According to HSE12s, a (100)-oriented intermetallic FeCoPt4Ni2 surface [I4/mmm] (5.7-Å-thick slab) has a calculated band gap of 0.00 eV.
According to PBEsol+DMFT, intermetallic Rh3In [P63/mmc] has a calculated band gap of 0.00 eV.
According to HSE06 hybrid DFT, a (001)-oriented intermetallic RhNi3 surface [Pmmn] (8.8-Å-thick slab) has a calculated band gap of 0.00 eV.
At the DD-r2SCANH level, SrZnO2 [Cmcm] shows a calculated band gap of 4.96 eV. Experimentally, SrZnO2 (Pnma) has a band gap of 3.95 eV (nanostructure, optical absorption edge).
At the HSE06 hybrid DFT level, the (11-20) surface of WN2 [P6422] (9.7 Å film) shows a calculated band gap of 0.00 eV.
According to DFT-LDA, a (110)-oriented intermetallic MgScRhPt surface [F-43m] (8.9-Å-thick slab) has a calculated band gap of 0.00 eV.
According to GAM, TiAlCu3 [R3m] has a calculated band gap of 0.00 eV.
According to GGA-PBEsol, the (11-20) surface of BaCa6 [R-3] (8.2 Å film) has a calculated band gap of 0.00 eV.
According to BLYP, the (100) face of lanthanum gallium silicide La3GaSi [P21/m] (13.7-Å-thick slab) has a calculated band gap of 0.00 eV.
According to HSE06 hybrid DFT, the (001) face of ruthenium aluminum phosphide Ru6Al5P [Immm] (6.3-Å-thick slab) has a calculated band gap of 0.00 eV.
According to HSE12, a (11-20)-oriented Li6NCl3 surface [P-3m1] (3.6-Å-thick slab) has a calculated band gap of 2.54 eV.
At the HSE06 hybrid DFT level, the (001) surface of Ru2Ni [Cmcm] (8.4 Å film) shows a calculated band gap of 0.00 eV.
According to HSE12s, the (001) surface of NbO2 [P21/c] (10.1 Å film) has a calculated band gap of 1.36 eV. As measured, bulk NbO2 (I41/a) has a band gap of 0.88 eV.
At the sX-LDA level, the lithium uranium oxide Li4UO5 [I4/m] shows a calculated band gap of 3.78 eV.
At the HSE06 hybrid DFT level, a (100)-oriented intermetallic HfPdGa2 surface [Pnma] (6.5-Å-thick slab) shows a calculated band gap of 0.00 eV.
At the HSE06 hybrid DFT level, intermetallic Sr2Au2Bi [Cmmm] shows a calculated band gap of 0.00 eV.